crystal & space group & case & functional & remark & highest optical phonon frequency at Γ [1/cm] & lab value \\
\hline
rhombohedral ThOHI & R-3m & - & r2SCAN+D3(BJ) & without LO-TO splitting & 1230 & - \\
V2SnWS8 & Pmm2 & - & rVV10 & without LO-TO splitting & 379 & - \\
VInO4-III & - & (100) plane strained biaxially by -0.75% & r²SCAN & without LO-TO splitting & 944 & unstrained VInO4 (Cmcm): highest zone-centre phonon 918 cm⁻¹ (Raman) \\
rhombohedral Ba2LaRuO6 (barium lanthanum ruthenium oxide) & R-3 & +2% axial strain along [11-20] at fixed cross-section & HSE & not the ground state; without LO-TO splitting & 740 & - \\